DFT results

Formula & Space group & System & Method & Volume [Å³/atom] & expt. \\
\hline
LiIrS2 & P-3m1 & - & r²SCAN & 15.9 & - \\
RuRhNiAl3 & P4mm & - & LDA & 12.5 & - \\
FeZn2Cu & P4/mmm & - & PET-OMat-S (machine-learned potential) & 12.8 & - \\
BaSn2S3 & P-3m1 & - & PET-MAD-S 1.6 (machine-learned potential) & 27.4 & BaSn2S3 (P21/m): volume = 26.70 Å³/atom (diffraction) \\
BeTe & F-43m & - & GFN1-xTB (tight binding) & 21.4 & - \\
Ge2STe & Cm & -0.5% biaxial strain in the (001) plane & WC & 22.6 & - \\
CdZn3S4 & R3m & - & PET-MAD-S 1.6 (machine-learned potential) & 20.9 & - \\
Cd2HgZn2Te5 & R3m & - & Stillinger-Weber (force field) & 31.5 & - \\